Simulation summary

According to r²SCAN, Ge4Ni15V (P4/mmm, No. 123) has a shear modulus of 103 GPa and a Young's modulus of 267 GPa.

At the r2SCAN+rVV10 level, Ag3LiPd (C2/c, No. 15) shows a shear modulus of 32 GPa and a Young's modulus of 87 GPa.

According to r²SCAN, Zr5In3 (P63/mcm) has a shear modulus of 48 GPa and a Young's modulus of 124 GPa.

At the r²SCAN level, C2HfTa (I41/amd, No. 141) shows a shear modulus of 220 GPa and a Young's modulus of 528 GPa. Experimentally, C2HfTa (alloy, Fm-3m) has a Young's modulus of 549 GPa (95.7% dense).

At the r²SCAN level, Mg8N6Zn (P-1, No. 2) shows a shear modulus of 59 GPa and a Young's modulus of 151 GPa.

At the GGA-PBEsol level, LiPt3B (P-62m) shows a shear modulus of 56 GPa and a Young's modulus of 155 GPa.

At the GGA-PBEsol level, Hf4NiGe4 (C2/m) shows a shear modulus of 85 GPa and a Young's modulus of 216 GPa.

At the r2SCAN+rVV10 level, Ga3Ta2Zr3 (P63/mcm, No. 193) shows a shear modulus of 93 GPa and a Young's modulus of 231 GPa.

At the r²SCAN level, FeCo3Ni3 (R3m) shows a shear modulus of 96 GPa and a Young's modulus of 249 GPa.

According to r²SCAN, InMoTi2 (P4/mmm, No. 123) has a shear modulus of 62 GPa and a Young's modulus of 162 GPa.

At the r2SCAN+U level, F5Mn3O (C2/m, No. 12) shows a shear modulus of 35 GPa and a Young's modulus of 93 GPa.

At the GGA-PBEsol level, B2Ti2Zn (Cmmm, No. 65) shows a shear modulus of 152 GPa and a Young's modulus of 357 GPa.

According to r²SCAN, Co6FeGa5 (Cmmm, No. 65) has a shear modulus of 95 GPa and a Young's modulus of 243 GPa.

According to r²SCAN, Al7O48RuY24 (Cm, No. 8) has a shear modulus of 69 GPa and a Young's modulus of 179 GPa.

At the r²SCAN level, CaCrO4·H2O (Pbca, No. 61) shows a shear modulus of 28 GPa and a Young's modulus of 71 GPa.

According to r²SCAN, YSi2 (Cmcm) has a shear modulus of 57 GPa and a Young's modulus of 140 GPa.

At the r²SCAN level, C2CaO6Sr (Pmc21, No. 26) shows a shear modulus of 31 GPa and a Young's modulus of 81 GPa.

According to r²SCAN, Bi8Al7Cr(BO3)16 (P1) has a shear modulus of 20 GPa and a Young's modulus of 49 GPa.

According to r²SCAN, MnNi6Al (Fm-3m) has a shear modulus of 98 GPa and a Young's modulus of 252 GPa.

At the r2SCAN+rVV10 level, AlBiGe2 (I-42d, No. 122) shows a shear modulus of 31 GPa and a Young's modulus of 79 GPa.

According to r²SCAN, Pt7Ag (Fm-3m) has a shear modulus of 69 GPa and a Young's modulus of 189 GPa.

At the r²SCAN level, Cr3GaC2 (P63/mmc) shows a shear modulus of 66 GPa and a Young's modulus of 172 GPa.

At the r²SCAN level, AlHf4N3 (P63/mmc, No. 194) shows a shear modulus of 134 GPa and a Young's modulus of 330 GPa.

At the r²SCAN level, Mn5B6 (Cmmm) shows a shear modulus of 190 GPa and a Young's modulus of 451 GPa.

According to r²SCAN, Ba2Ge5Pt4 (Cmcm, No. 63) has a shear modulus of 37 GPa and a Young's modulus of 99 GPa.

According to r²SCAN, Au2CdZn (P4/mmm) has a shear modulus of 26 GPa and a Young's modulus of 74 GPa.

According to r²SCAN, B6Ba6O18SrZr (R-3, No. 148) has a shear modulus of 35 GPa and a Young's modulus of 89 GPa.

At the r²SCAN level, Cd2Pd5Tl (I4/mmm, No. 139) shows a shear modulus of 42 GPa and a Young's modulus of 115 GPa.

At the r²SCAN level, Ta3N5 (Cmcm) shows a shear modulus of 109 GPa and a Young's modulus of 286 GPa.

According to r²SCAN, dolomite-type barium titanium borate has a shear modulus of 47 GPa and a Young's modulus of 124 GPa.

According to r²SCAN, MgNiTi (P4/nmm, No. 129) has a shear modulus of 43 GPa and a Young's modulus of 110 GPa.

According to r2SCAN+rVV10, Bi4Cs4K (C2/m, No. 12) has a shear modulus of 6 GPa and a Young's modulus of 15 GPa.